Simulation summary

Au<sub>2</sub>Ag<sub>3</sub>In<sub>5</sub>Bi<sub>2</sub> (Cm); revPBE (remark: doubtful: it includes the strain energy of another functional's geometry); formation energy 0.0 eV/atom
CsCu2Br3 (Cmcm); revTPSS (remark: doubtful: it includes the strain energy of another functional's geometry); formation energy -0.8 eV/atom
Sr<sub>2</sub>InMnGe<sub>2</sub> (Pnma); GGA-PBE; formation energy -0.3 eV/atom
NbMoSe2Te2 (P-6m2); PBE+D3(BJ); formation energy -0.5 eV/atom
YAlP<sub>2</sub> (P3m1); GGA-PBE; formation energy -0.7 eV/atom
Al<sub>4</sub>PAs<sub>3</sub> (P-43m); GGA-PBEsol; formation energy -0.5 eV/atom
BaPbZr<sub>2</sub>O<sub>6</sub> (Pmm2); TPSS (remark: doubtful: it includes the strain energy of another functional's geometry); formation energy -2.9 eV/atom
CdI2-type rhodium ditelluride; r²SCAN+rVV10 (remark: doubtful: it includes the strain energy of another functional's geometry); formation energy -0.4 eV/atom
ZrTaSi2 (Pmm2); GGA-PBE; formation energy -0.4 eV/atom
Ba<sub>2</sub>TiSnO<sub>6</sub> (P4/mmm); GGA-PBEsol; formation energy -2.8 eV/atom
tetragonal caesium lead triiodide; rSCAN (remark: doubtful: it includes the strain energy of another functional's geometry); formation energy -1.3 eV/atom; vs expt.: CsPbI3 (Pnma): formation enthalpy -1.117 eV/atom (solution calorimetry in DMSO)
Pb<sub>2</sub>TeSe (Pmc2<sub>1</sub>); rev-vdW-DF2; formation energy -0.5 eV/atom